Computed values

compound & space group & case & theory & calculated VBM–CBM gap [eV] & experimental value \\
\hline
Hf8Ni6CuAu & Cm & - & HSE06 hybrid DFT & 0.00 & - \\
TiCoAl (10-10) surface & P6_3/mmc & d_slab = 7.2 Å & r2SCAN meta-GGA & 0.00 & - \\
CaC12 & P6/mmm & - & HSE06+D3(BJ) & 0.00 & CaC12 (simple cubic): band gap = 0 eV (a metal, no gap) \\
VGaO2 (11-20) surface & R-3m & d_slab = 8.3 Å & r2SCAN+rVV10 & 0.00 & - \\
Ag5Cu3 (11-20) surface & R3m & d_slab = 4.2 Å & EV93 & 0.00 & - \\
In5AlN3As3 & P31m & - & SCAN & 0.00 & - \\
KCuCl2 & R-3m & (10-10) surface, 9.8 Å film & HISS & 3.18 & - \\
SnPtO4 & C2/m & - & sX-LDA & 3.82 & - \\
IrRh2In3 & - & (010) film, parent-cubic {110} orientation, thickness of about 13 Å, with replacement of the outermost indium by gallium & HSE06 hybrid DFT & 0.00 & - \\
BaSbSe2F & P21/c & - & HSE06+D3 & 2.03 & - \\
Ag4Al5 (100) surface & I4/mmm & d_slab = 4.3 Å & HSE06 hybrid DFT & 0.00 & - \\
NiBi3 & Pnma & (010) surface, 4.1 Å film & r2SCAN meta-GGA & 0.00 & bulk NiBi3 (Pnma): band gap = 0 eV (a metal, no gap) \\
GaAl2Sb3 (010) surface & Cc & d_slab = 13.0 Å & HISS+SOC & 1.24 & - \\
Mo3Cr4 (110) surface & I4/mmm & d_slab = 10.5 Å & r2SCAN meta-GGA & 0.00 & - \\
ordered In0.6Al0.4P0.6As0.4 (100) surface & Imm2 & d_slab = 4.1 Å & DFT (PBEsol) & 1.40 & - \\
MgSc2Se & R-3m & (11-20) surface, 3.6 Å film & DFT-LDA & 0.00 & - \\
Cs2ZnSnTe2Se2 & C2 & - & RS-DDH & 2.60 & - \\
Sc2TiZn6 (10-10) surface & P6/mmm & d_slab = 19.2 Å & optB88-vdW & 0.00 & - \\
Ti8ZnSb2 (100) surface & C2/m & d_slab = 13.5 Å & HSE06 hybrid DFT & 0.00 & - \\
AgCu & P4/nmm & - & vdW-DF3-opt2 & 0.00 & - \\
Pd4Cu (110) surface & I4/mmm & d_slab = 5.8 Å & r2SCAN+D3(BJ) & 0.00 & - \\
Sr2Ti2Bi2OF2 (100) surface & I4/mmm & d_slab = 4.1 Å & HISS+SOC & 0.47 & - \\
CrTaC2 & P4/mmm & - & HSE06 hybrid DFT & 0.00 & - \\
Nb2Se & - & (100) film, ca. 14 Å thick, outermost niobium exchanged for vanadium & HSE06 hybrid DFT & 0.00 & - \\
SrPb2Te3 (11-20) surface & P-3m1 & d_slab = 9.2 Å & r2SCAN+rVV10 & 1.74 & - \\
K2SnBr4 & C2/m & (100) surface, 12.4 Å film & HSEsol & 3.50 & - \\
W2IrRh & I4/mmm & - & HSEsol & 0.00 & - \\
HPbOI (010) surface & Pnma & d_slab = 4.2 Å & HSE06 hybrid DFT & 3.40 & - \\
ScAu5 (10-10) surface & P-62m & d_slab = 4.3 Å & HSE06 hybrid DFT & 0.00 & - \\
Ti3Co2Cu (110) surface & P4/mmm & d_slab = 4.2 Å & DFT-LDA & 0.00 & - \\
Rh4Al & I4/m & (110) surface, 12.6 Å film & HISS & 0.00 & - \\
Ga2BAs3 (100) surface & I-4m2 & d_slab = 9.4 Å & HISS & 0.86 & - \\